compound; space group; theory; V/N [Å3/atom]; measured
Pb₂SbF; R3̄m; r2SCAN+rVV10; 25.4; -
Ba₂Fe₆O₁₁; P321; r2SCAN+U; 15.5; Ba2Fe6O11 (Pnnm): volume = 13.97 Å³/atom (diffraction)
Cu₃Zn₃In; P2₁/m; r2SCAN; 14.4; -
In₄Si; P2₁/m; r2SCAN; 25.9; -
K3SmSb2; Ibam; r2SCAN+rVV10; 42.2; -
NaLiTi2H2F12; C2/c; r2SCAN; 13.4; -
CuMn₃O₄; C2/m; r2SCAN+U; 12.5; -
FeWCl₆; Pmma; r2SCAN+U+rVV10; 24.6; -
BaFeSn; P4/nmm; r2SCAN; 29.6; -
Y₃Ge; P2₁/m; r2SCAN; 27.6; -
SnS₃; R3̄m; r2SCAN+rVV10; 24.1; -
SnSe3; P1; r2SCAN+rVV10; 26.9; -
MgAlSb; P3m1; r2SCAN+rVV10; 24.6; -
Sr2CuSbO6; Fm-3m; r2SCAN+U; 12.2; -
Fe4Mo3O15; R3; r2SCAN+U; 16.9; -
Mn₇C; R3̄; r2SCAN; 12.9; -